Computed values

[PBE+D3(BJ)] monoclinic TaHfSe₄ in P2/m, 2D slab, 2 layers: workfunction = 4.83 eV
[r²SCAN] tetragonal ordered PbS₀.₅Se₀.₅ in P4/nmm, neutral Se antisite on the Pb site (Se_{Pb}) (next to 1 S and 5 Se), 32-atom cell, from the pure elements (remark: doubtful: it includes the strain energy of another functional's geometry): energy of formation = 2.54 eV
[r²SCAN] trigonal SrMn₂As₂ (112̄0) surface in P3̄m1, 5.9 Å film (remark: not the ground state): net spin moment = 1.47 μB per atom
[GFN1-xTB (tight binding)] 2H-molybdenum disulfide (remark: doubtful: it relaxed to a cell whose proportions differ from the given one's by over 8%): calculated largest Eg near the Fermi energy = 1.074 eV, calculated highest occupied to lowest unoccupied eigenvalue gap = 1.074 eV
[PBE] orthorhombic TiNiGeSi (100) surface in Pmn2₁, 3.9 Å film: workfunction = 4.52 eV
[RPBE] tetragonal SrAl₄ (100) surface in I4/mmm, 4.5 Å film (remark: doubtful: it includes the strain energy of another functional's geometry): surface formation energy = 0.76 J/m²
[PBEsol] rhombohedral ordered Hf₀.₅Zr₀.₅ (101̄0) surface in R3̄m, 3.6 Å film: calculated energy band gap = 0.00 eV
[PBEsol] monoclinic Hg₄S₂TeSe in Pm (remark: doubtful): isotropic shear modulus μ (Hill approximation) = 12.68 GPa, Hill-averaged Young's modulus = 35.13 GPa, VRH Poisson's ratio = 0.385, longitudinal acoustic velocity (polycrystalline average) = 2.948 km/s, speed of sound (shear waves, polycrystal) = 1.274 km/s, Debye temperature ΘD from the average sound velocity = 140.3 K
[r²SCAN] β-SrSi2 in I41/amd, (110) surface, 4.7 Å film: mean nearest-neighbor separation = 2.609 Å, film thickness measured between the outermost atomic centers = 3.383 Å, min. internuclear distance = 2.295 Å
[PBEsol] wakefieldite (yttrium orthovanadate), Ti-on-vanadium substitution (Ti_{V}), 1 in 6: unit-cell parameter a = 7.111 Å, cell length c = 6.279 Å, ⟨dNN⟩ (dopant site, 4-fold coordination) = 1.802 Å, atomic volume change ΔΩ/Ω0 = 1.083 %
[PBE] rhombohedral ordered W₀.₂₅Mo₀.₇₅ (0001) surface in R3̄m, 3.7 Å film: workfunction = 4.09 eV
[SevenNet-l3i5+D3(BJ) (machine-learned potential)] InGa2Al3N6 in P31m: volume = 11.6 Å³/atom
[PBEsol] O3-NaCrO2 in R-3m, F substituting for O, 1 in 14 (remark: not the ground state): unit-cell parameter a = 3.012 Å, cell length c = 15.84 Å, ⟨dNN⟩ (dopant site, 3-fold coordination) = 2.237 Å, atomic volume change ΔΩ/Ω0 = 1.870 %
[LDA] orthorhombic ZrSnS₄ (110) surface in Imma, 7.6 Å film: calculated minimum direct band gap = 0.890 eV
[WC] beta-silicon nitride (0001) surface, 4.4 Å film: surface formation energy = 3.14 J/m² [expt.: Si3N4 (phase not stated): mean surface energy 1.8 J/m² (powder, clean, not oxidised)]
[PBEsol] orthorhombic TiNiGe in Pnma: unit-cell parameter a = 6.177 Å, unit-cell parameter b = 3.709 Å, cell length c = 7.074 Å, density = 7.343 g/cm3, mean nearest-neighbor separation = 2.425 Å, min. internuclear distance = 2.342 Å [expt.: a = 6.244, b = 3.747, c = 7.147 Å (powder, experimental cell quoted from ICSD 53862, on the paper's own axes), density 7.11 g/cm³ (NiTiSi type, 293 K, X-ray density, X-ray diffraction)]
[PET-OMAD-S (machine-learned potential)] C40 TaSi2 in P6222, (0001) surface, 11.0 Å film: surface formation energy = 2.26 J/m²
[rev-vdW-DF2] hexagonal ordered GaTe₀.₅Se₀.₅ in P6₃mc: calculated largest Eg near the Fermi energy = 0.359 eV, calculated highest occupied to lowest unoccupied eigenvalue gap = 0.359 eV [expt.: GaTe0.5Se0.5 (alloy, monoclinic, C2/m): band gap 1.8 eV (nanostructure, photoluminescence)]
[PBE] Hf2ZrBC2 in P3m1, Nb substituting for Zr, 1 in 4: unit-cell parameter a = 3.300 Å, cell length c = 8.270 Å, ⟨dNN⟩ (dopant site, 6-fold coordination) = 2.324 Å, atomic volume change ΔΩ/Ω0 = -1.501 %
[WC] LiCoO2 in P4/mmm, (110) surface, 8.3 Å film: net spin moment = 0.58 μB per atom
[HSE06@PBE] monoclinic BiSb₃S₃Te₃ in Cm: calculated energy band gap = 0.32 eV
[PET-OMat-S (machine-learned potential)] trigonal Hf₂TiCN₂ in P3̄m1: compression modulus = 246 GPa
[TPSS] rhombohedral bismuth antimonide (112̄0) surface in R3m, 6.6 Å film: calculated minimum direct band gap = 0.305 eV
[r²SCAN+D3(BJ)] HfSnTe3S in Pm: ΔEf = -0.72 eV/atom
[PBE] monoclinic Ti₂PtNiSi₂ (010) surface in P2₁/m, 7.4 Å film: near-Fermi-level density of states (DOS, window half-width ≈ 0.2 eV) = 0.835 states/eV per atom
[vdW-DF-C09] hexagonal Cu₂Bi₂Al₂S₃Cl₈ in P6₃/m, 2D slab, 2 layers: electron effective mass = 0.52 m₀
[LAK] hexagonal CaNi₄PbSi₂ in P6̄m2, Pt-on-Ni substitution (Pt_{Ni}) (7-fold site), 1 in 16: near-Fermi-level density of states (DOS, window half-width ≈ 0.4 eV) = 0.553 states/eV per atom
[r²SCAN+D3(BJ)] monoclinic TaWS₂Te₂ in Cm, 2D slab, 2 layers: energy of cleavage = 0.54 J/m²
[SevenNet-l3i5 (machine-learned potential)] monoclinic Zn₄SSeTe₂ (010) surface in Cm, 6.3 Å film: surface formation energy = 0.28 J/m²
[HSE06@PBE] monoclinic Ge₂SiN₄ in Pm, C-on-N substitution (C_{N}) (site 4 of 8), 1 in 16 (remark: doubtful): calculated largest Eg near the Fermi energy = 1.898 eV
[LDA] MnP-type chromium arsenide (100) surface, 5.6 Å film (remark: doubtful: it includes the strain energy of another functional's geometry): surface formation energy = 2.07 J/m²
[PBE] rhombohedral InGa₂AlO₆ in R3: density = 5.961 g/cm3, mean nearest-neighbor separation = 1.956 Å, unit-cell parameter a = 5.132 Å, cell length c = 13.82 Å, avg. distance from In to its 6 NNs = 2.198 Å, avg. distance from Ga to its 6 NNs = 2.050 Å